Computed values

formula & space group & case & experiment & theory & remark & phonon-limited resistivity at 300 K [μΩ cm] \\
\hline
B32 NaIn & - & (001) in-plane biaxial strain of +2.4%, no out-of-plane cell relaxation & - & GGA-PBEsol & doubtful & 32 \\
L12 PtCu3 & - & - & resistivity = 2.7 μΩ cm (ordered L1_2, 298 K, phonon part only, residual resistivity subtracted) & GGA-PBEsol & doubtful & 3 \\
antiperovskite Ti3InC & Pm-3m & - & - & r²SCAN & - & 44 \\
MgCu2-type YNi2 & - & - & YNi2 (F-43m): resistivity = 123.2 μΩ cm (polycrystal, 300 K) & r²SCAN & - & 24 \\
tantalum diantimonide & I4/mcm & - & - & GGA-PBEsol & - & 35 \\
CaIrSi3 & I4mm & using the LaIrSi3 cell parameters & - & GGA-PBEsol & - & 30 \\
Pd & Fm-3m & -2% biaxial strain in the (001) plane & unstrained Pd (Fm-3m): resistivity = 10.8 μΩ cm (293 K) & r²SCAN & - & 10 \\
AlAg & R-3m & - & - & r²SCAN & - & 7 \\
CsCl-type MgLa & - & - & - & r²SCAN & - & 61 \\
B2 YRh & Pm-3m & - & - & r²SCAN & - & 6 \\
AgAu3 & P-3m1 & - & - & GGA-PBEsol & - & 3 \\
Ti2NbCN2 & P3m1 & - & - & r²SCAN & - & 32 \\
HfNbC2 & R-3m & using the HfZrC2 cell parameters & - & GGA-PBEsol & - & 29 \\
ZrHfC & R3m & - & - & r²SCAN & - & 30 \\
CuAl2-type Ta2Ni & - & using the Ta2Si cell parameters & - & GGA-PBEsol & - & 65 \\
Cr3Si-type Nb3Sb & - & -2.4% uniaxial strain parallel to [001] & unstrained Nb3Sb (Pm-3n): resistivity = 72 μΩ cm (single crystal, 300 K, four-probe ac) & GGA-PBEsol & - & 58 \\
CoRuAl2 & P4/mmm & (2,2) superlattice & - & GGA-PBEsol & - & 10 \\
Pt2Ga3 & P-3m1 & on the lattice of Ni2Ga3 & - & GGA-PBEsol & - & 8 \\
α-Zr & P63/mmc & - & resistivity = 41 μΩ cm (α, 293 K) & GGA-PBEsol & - & 51 \\
fcc aluminium & - & biaxially strained by +1.5% in the (001) plane & unstrained Al (Fm-3m): resistivity = 2.65 μΩ cm (bulk metal) & GGA-PBEsol & doubtful: the k-mesh, or the interpolation on it, may be too coarse & 3 \\
AuIn2 & Fm-3m & biaxially strained by +0.8% in the (001) plane & unstrained AuIn2 (Fm-3m): resistivity = 6.3 μΩ cm (273 K) & r²SCAN & - & 8 \\
Pt2Si & I4/mmm & - & Pt2Si (I4/mmm): resistivity = 35.2 μΩ cm (film, 295 K, four-point probe) & GGA-PBEsol & - & 4 \\
B2 CaCd & Pm-3m & - & - & GGA-PBEsol & - & 11 \\
C15 LaNi2 & Fd-3m & - & - & GGA-PBEsol & doubtful & 32 \\
anti-rutile dititanium nitride & - & +2.4% uniaxial strain parallel to [110] & - & GGA-PBEsol & - & 24 \\
fcc calcium metal & - & biaxially strained by -4.5% in the (001) plane & unstrained Ca (Fm-3m): resistivity = 3.45 μΩ cm (293 K, electrical conductivity) & GGA-PBEsol & doubtful & 14 \\
B2 MgAu & - & - & - & r²SCAN & - & 6 \\
Pt2Al3 & P-3m1 & - & - & GGA-PBEsol & - & 6 \\
metallic silver & Fm-3m & - & resistivity = 1.6 μΩ cm (fcc, 293 K) & GGA-PBEsol & - & 2 \\
Al2NP & R-3m & - & - & GGA-PBEsol & - & 27 \\
TaWMo2 & Fm-3m & - & - & r²SCAN & - & 5 \\
CaSn & Cmcm & on the lattice of BaSn & - & GGA-PBEsol & - & 104 \\